First-principles data

formula  space group  case  theory  remark  maximum zone-center phonon frequency (no LO-TO splitting) [1/cm]  experiment
CaCoAgSi2  I-4m2, tetragonal  -  HSE06  without LO-TO splitting  409  -
MgScRhPt  F-43m, cubic  -  PET-MAD-S 1.6 (machine-learned potential)  without LO-TO splitting  296  -
C28H22O2S4  P21/c, monoclinic  at a pressure of 0.5 GPa  rVV10  without LO-TO splitting  3168  -
C3H5N5  P21/c, monoclinic  -  r²SCAN+D3(BJ)  without LO-TO splitting  3288  -
V2MoSi  Ama2, orthorhombic  -  SevenNet-0 (machine-learned potential)  without LO-TO splitting  287  -
Ag2Sb2MnSe6  C2/m  -  MACE-MPA-0 (machine-learned potential)  without LO-TO splitting  213  -
GeH3Cl  Cmc21, orthorhombic  at a pressure of 1 GPa  rVV10  without LO-TO splitting  2156  -
Sc2Nb6AsP3  Amm2, orthorhombic  -  PET-OMAD-S (machine-learned potential)  without LO-TO splitting  381  -
C20H14F4O4  P-1  at 2 GPa  rVV10  without LO-TO splitting  3194  -
Pb2Cd3S3Se2  R3m, rhombohedral  -  PET-OMat-S (machine-learned potential)  without LO-TO splitting  267  -
21H-SiC  P3m1  -1.5% biaxial strain in the (0001) plane  PBEsol  without LO-TO splitting  967  unstrained SiC (3C (zinc blende), F-43m): highest zone-centre phonon 797.5 cm⁻¹ (292 K, FTIR reflectance)
H8NC3Cl  P21/c, monoclinic  under uniaxial strain of +1.2% in the [010] direction  r²SCAN+D3(BJ)-ATM  without LO-TO splitting  3143  -
MnSO4  Cmcm, orthorhombic  (001) biaxial strain, ε = -1.2%  PET-OMat-S (machine-learned potential)  without LO-TO splitting  1170  -
Hf2ZrTiO8  P-42m, tetragonal  (001) biaxial strain, ε = -1%  PBEsol  without LO-TO splitting  739  -
SrPtPb  P-6m2, hexagonal  -  MACE-MPA-0 (machine-learned potential)  without LO-TO splitting  127  -
CaLaAuCu  F-43m, cubic  -  r2SCAN  without LO-TO splitting  176  -
LiHg2TlSe4  I-42m, tetragonal  -  SevenNet-0+D3(BJ) (machine-learned potential)  without LO-TO splitting  334  -
C3H5N3O8  Cmc21, orthorhombic  at a pressure of 2 GPa  r²SCAN+D3(BJ)  without LO-TO splitting  3210  -
Rh3Zn2Bi  P-3m1, trigonal  -  PBEsol  without LO-TO splitting  203  -
PbCuO2  Cmmm, orthorhombic  -  HSE06  without LO-TO splitting  503  -
HfIrPd  Cmcm, orthorhombic  -  SevenNet-0 (machine-learned potential)  doubtful: it relaxed to a cell whose proportions differ from the given one's by over 8%; without LO-TO splitting  173  -
IrCr2PO8  Cmmm  -  MACE-MPA-0 (machine-learned potential)  without LO-TO splitting  817  -
LiSbF6  Fm-3m, cubic  -  PBEsol  without LO-TO splitting  654  -
SrAl2ZrO6  P4/mmm, tetragonal  -  rigid-ion Morse (force field)  without LO-TO splitting  885  -
Ru4NiSi5  C2/m, monoclinic  -  PBEsol  without LO-TO splitting  355  -
FeCo4Pt  F-43m, cubic  -  PBEsol  without LO-TO splitting  401  -
Fe3CuPtNi7  Pmmm, orthorhombic  -  SevenNet-0 (machine-learned potential)  without LO-TO splitting  276  -
Ca2PtO4  Cmmm  -  PBEsol  without LO-TO splitting  537  -
Ti3Pb  I4/mmm, tetragonal  -  PET-OMAD-S (machine-learned potential)  without LO-TO splitting  250  -
Pb2ZrTiO6  Pmm2, orthorhombic  (001) biaxial strain, ε = -0.75%  PBEsol  without LO-TO splitting  725  -
tetrataenite (NiFe)  -  under uniaxial strain of +1.5% in the [110] direction  CHGNet 0.3.0 (machine-learned potential)  without LO-TO splitting  160  -
Pb3HgTe4  R-3m, rhombohedral  -  PBEsol  without LO-TO splitting  113  -